{"formula": "CuNi6O12", "sg": "Imm2", "xc": "r2SCAN", "heat of formation [eV per atom]": -0.92}
{"formula": "hexagonal Ir3AlBi2", "sg": "P-62m, No. 189", "xc": "r2SCAN", "heat of formation [eV per atom]": 0.13}
{"formula": "(0001)-oriented trigonal K6LiCoTa4O12F6 surface", "sg": "P-3m1, No. 164", "case": "non-spin-polarized", "xc": "r2SCAN+rVV10", "VBM depth below vacuum [eV]": 4.03}
{"formula": "full-Heusler Ru2ZrSn", "xc": "r2SCAN", "mass per unit volume [g cm⁻³]": 10.28, "E_compound − E_competing phases [meV per atom]": -194, "cohesive energy per atom [eV per atom]": 6.04}
{"formula": "GeO2", "sg": "P42/mnm", "case": "temperature: 300", "lab value": "GeO2 (P42/mnm): thermal conductivity 52.9 W/(m K) (film, 1100 nm, along c, 300 K, time-domain thermoreflectance)", "xc": "Boltzmann equation in PET-MAD, on a structure that the potential relaxed and DFT didn't", "coherence fraction κ_C/κ_L at 300 K (MLIP, BTE) [%]": 0.69, "MLIP-BTE ratio of four-phonon to total scattering for heat-conducting modes at T = 300 K [%]": 2.8, "phonon mean free path at 50% cumulative lattice thermal conductivity at 300 K (BTE, machine-learning potential) [nm]": 52.6, "lattice thermal conductivity along the a axis at 300 K from the Boltzmann transport equation with a machine learning interatomic potential [W/(m K)]": 37.07, "lattice thermal conductivity along the b axis at 300 K from the Boltzmann transport equation with a machine-learning potential [W/(m K)]": 37.07, "lattice thermal conductivity κ_L in the c direction at 300 K from the phonon BTE with a machine learning interatomic potential [W/(m K)]": 58.33}
{"formula": "Cs2KSb", "sg": "P63/mmc", "case": "temperature: 300", "xc": "derived from AMSET without the carriers' screening of phonons (r2SCAN's bands fitted to HSE06's, with spin-orbit coupling), and from the phonons' Boltzmann equation (r2SCAN+rVV10)", "dimensionless figure of merit at 600 K, optimized over hole concentration, with the phonon thermal conductivity scaled from 300 K": 0.25}
{"formula": "tetragonal BeB2CN4", "sg": "I-4, No. 82", "xc": "r2SCAN", "magnetic moment [μB per atom]": 0.00}
{"formula": "(01-11)-oriented trigonal ordered Hf0.25Zr0.75N surface", "sg": "P3m1, No. 156", "xc": "r2SCAN", "specific surface energy [J m⁻²]": 2.11}
{"formula": "reidite-type hafnium silicate", "lab value": "density 7.76 g/cm³ (scheelite type)", "xc": "r2SCAN", "mass per unit volume [g cm⁻³]": 7.71, "E_compound − E_competing phases [meV per atom]": 71, "cohesive energy per atom [eV per atom]": 7.11}
{"formula": "monoclinic Cu2CdGeTeS3", "sg": "Cm, No. 8", "xc": "r2SCAN", "magnetic moment [μB per atom]": 0.00}
{"formula": "Mg3ZnO4", "sg": "Pm-3m", "xc": "HSE06", "computed energy gap [eV]": 4.26}
{"formula": "tetragonal ScTi4C4O", "sg": "I4/mmm, No. 139", "xc": "r2SCAN", "heat of formation [eV per atom]": -1.47}
{"formula": "cubic La4PtGa12", "sg": "Im-3m, No. 229", "xc": "anisotropic Eliashberg theory in r2SCAN", "superconducting transition temperature from anisotropic Eliashberg theory with the r2SCAN functional [K]": 0.2}
{"formula": "corundum-type V2O3", "sg": "R-3c", "lab value": "ordered moment 1.2 μB (for V)", "xc": "r2SCAN", "remark": "the magnetic order is undecided", "maximum local magnetic moment [μ_B]": 1.37, "saturation magnetic polarisation J_s [T]": 0.00, "abs((N_↑ − N_↓)/(N_↑ + N_↓)) at E_F [%]": 0.00}
{"formula": "rhombohedral NaLuO2", "sg": "R-3m, No. 166", "xc": "DD-r2SCANH with spin-orbit coupling", "DD-r2SCANH minimum direct gap minus fundamental gap [eV]": 0.00}
{"formula": "rhombohedral SbSiTe3", "sg": "R-3, No. 148", "case": "temperature: 300", "lab value": "thermal conductivity 1 W/(m K) (polycrystal, 310 K, less the electrons' part)", "xc": "Boltzmann equation in r2SCAN+rVV10", "direction-averaged lattice contribution to the thermal conductivity at 300 K from Boltzmann transport theory at the r2SCAN level [W/(m K)]": 2.14, "lowest directional κ_L at 300 K (r2SCAN, phonon BTE) [W/(m K)]": 0.88, "r2SCAN+rVV10 anisotropy ratio (max/min) of the lattice thermal conductivity at 300 K": 3.2, "mode-averaged phonon linewidth normalized by frequency at 300 K in r2SCAN with van der Waals corrections [%]": 1.6, "wave-like tunneling fraction of the lattice thermal conductivity at 300 K from the Boltzmann transport equation with r2SCAN [%]": 5.00}
{"formula": "trigonal ordered Ge0.75Si0.25O2", "sg": "P3221, No. 154", "xc": "HSE06", "computed energy gap [eV]": 5.85}
{"formula": "orthorhombic CsFe4Te4", "sg": "Cmmm, No. 65", "xc": "r2SCAN", "G [GPa]": 11, "modulus of elasticity in tension [GPa]": 27}
{"formula": "HgNbS2", "sg": "Pmc21", "xc": "r2SCAN+rVV10", "V/N [Å3/atom]": 21.4}
{"formula": "trigonal PtSn3Se4S4", "sg": "P-3m1, No. 164", "xc": "r2SCAN+rVV10", "mass per unit volume [g cm⁻³]": 5.85, "E_compound − E_competing phases [meV per atom]": 23, "cohesive energy per atom [eV per atom]": 3.78}
{"formula": "rhombohedral SrPbHg6Ti8O24", "sg": "R3, No. 146", "xc": "r2SCAN", "V/N [Å3/atom]": 12.7}
{"formula": "orthorhombic TiMoSi4", "sg": "F222, No. 22", "xc": "phonons alone in PBEsol, at 300 K", "electron mean free path at 300 K [nm]": 9.4}
{"formula": "monoclinic TiNb4MoSn2", "sg": "Pm, No. 6", "xc": "linear response in r2SCAN", "electron-phonon coupling strength": 1.13}
{"formula": "tetragonal ordered K0.5Li0.5O", "sg": "P4/nmm, No. 129", "xc": "r2SCAN", "heat of formation [eV per atom]": -1.29}
{"formula": "CuMg(SO4)2", "sg": "P21/c", "xc": "r2SCAN+U", "mass per unit volume [g cm⁻³]": 3.36, "E_compound − E_competing phases [meV per atom]": -11}
{"formula": "tetragonal Ga4Bi3Sb", "sg": "I-42m, No. 121", "xc": "Meep, on r2SCAN", "wire-grid polarizer extinction ratio at 365 nm [dB]": 52.5, "wire-grid transmittance T at λ = 365 nm [%]": 59}
{"formula": "rhombohedral CaLa2Si2S2", "sg": "R-3m, No. 166", "xc": "r2SCAN", "V/N [Å3/atom]": 23.4}
{"formula": "orthorhombic CsRbSnBrCl5", "sg": "Imm2, No. 44", "xc": "G₀W₀@r2SCAN (with r2SCAN's spin-orbit coupling added)", "computed G0W0+SOC direct band gap [eV]": 4.93, "computed G0W0+SOC direct–fundamental gap difference [eV]": 0.00}
{"formula": "breyite (calcium metasilicate)", "sg": "P-1, No. 2", "lab value": "volume 13.26 Å³/atom (diffraction)", "xc": "r2SCAN", "V/N [Å3/atom]": 12.5}
{"formula": "Re2SeS3", "sg": "P-1", "xc": "HSE06", "computed minimum vertical gap between the valence and conduction bands [eV]": 1.70}
{"formula": "rhombohedral NaSc2ZrO2N2", "sg": "R-3m, No. 166", "xc": "r2SCAN+rVV10, from the optical spectrum", "plasma frequency of the conduction electrons [eV]": 3.70}
{"formula": "Sc2Ge2O7", "sg": "P43212", "case": "gap: G0W0", "xc": "the Bethe-Salpeter equation (on r2SCAN's bands)", "lowest singlet exciton binding energy from the Bethe–Salpeter equation [eV]": 0.685, "first bright exciton energy above S_1 [meV]": 0.000, "energy difference ΔE between the first non-dark singlet state and the lowest singlet state [meV]": 0.000, "total oscillator strength density of the lowest-lying bright exciton [per nm³]": 0.36, "polarization-maximized oscillator strength of the lowest bright excitonic transition [per nm³]": 1.1, "exciton singlet–triplet splitting [meV]": 123.6}